| formula | space group | system | method | mean atomic volume [Å³ per atom] | expt. |
|---|---|---|---|---|---|
| V$_{3}$Se$_{4}$ | P$\bar{1}$ | -0.75% [001] uniaxial strain | PET-OMat-S (machine-learned potential) | 17.9 | unstrained V3Se4 (C2/m): volume = 18.24 Å³/atom (diffraction) |
| NaCl$_{3}$ | R$\bar{3}$m | +1% [1$\bar{1}$00] uniaxial strain | PET-OMat-S (machine-learned potential) | 30.7 | - |
| full-Heusler Co$_{2}$FeAl | - | +0.8% biaxial strain parallel to (110) | DFT (PBEsol) | 11.2 | - |
| Cu$_{3}$CS$_{4}$ | I$\bar{4}$2m | +0.5% [001] uniaxial strain | r2SCAN meta-GGA | 15.4 | - |
| Lu$_{4}$AsTe$_{3}$ | Cmmm | 0.5 GPa | DFT (PBEsol) | 25.3 | - |
| Li2HgSiSSe3 | Cm | - | MACE-MPA-0 (machine-learned potential) | 23.8 | - |
| tetragonal SrCuO$_{2}$ | - | -0.75% [001] uniaxial strain | CHGNet 0.3.0 (machine-learned potential) | 13.5 | - |
| LaCu$_{2}$BiO$_{2}$Te$_{2}$ | Cmm2 | ordered variant in P4mm | r2SCAN meta-GGA | 20.1 | - |
| tetragonal BiOBr | - | -3% biaxial strain parallel to (001) | r2SCAN+D3(BJ) | 20.6 | unstrained BiOBr (P4/nmm): volume = 20.64 Å³/atom (diffraction) |
| Mg$_{3}$CdF$_{8}$ | Cmmm | +3% biaxial strain parallel to (100) | PET-OMat-S (machine-learned potential) | 13.1 | - |
| Sr$_{2}$Pt$_{4}$Si$_{3}$ | I$\bar{4}$m2 | -2% biaxial strain parallel to (100) | MACE-MPA-0 (machine-learned potential) | 19.5 | - |
| 1T-SiTe$_{2}$ | P$\bar{3}$m1 | - | r2SCAN+D4 | 28.1 | - |
| delafossite YCuO$_{2}$ | R$\bar{3}$m | - | PET-OMAD-S (machine-learned potential) | 15.0 | - |
| half-Heusler ErNiBi | - | - | HSE06 hybrid DFT | 21.9 | - |
| C$_{14}$H$_{14}$F$_{2}$N$_{2}$OZn | P$\bar{1}$ | - | rVV10 | 9.3 | - |
| InGa$_{2}$Sb$_{3}$N$_{6}$ | Amm2 | - | PET-OMat-S (machine-learned potential) | 16.0 | - |
| Ti$_{2}$GaC | R3m | - | r2SCAN meta-GGA | 13.6 | - |
| Bi$_{2}$Se$_{2}$Te | Pm | - | DFT-LDA | 29.2 | Bi2Se2Te (R-3m): volume = 29.43 Å³/atom (diffraction) |
| Co2NiCu3 | P3m1 | - | MACE-MPA-0 (machine-learned potential) | 11.4 | - |
| ZrS | P4/nmm | -1% [100] uniaxial strain | r2SCAN meta-GGA | 18.0 | unstrained ZrS (P4/nmm): volume = 19.88 Å³/atom (diffraction) |
| C16H22Br6F2N2Sn | P-1 | - | vdW-DF2 | 13.0 | volume = 12.91 Å³/atom (296 K, diffraction) |
| h-TiAl$_{2}$ | - | - | r2SCAN meta-GGA | 15.7 | volume = 16.09 Å³/atom (diffraction) |
| Ba2SrPbTe4 | P2/m | - | TPSSh | 39.9 | - |
| TaMo$_{3}$ | Immm | - | r2SCAN meta-GGA | 16.2 | - |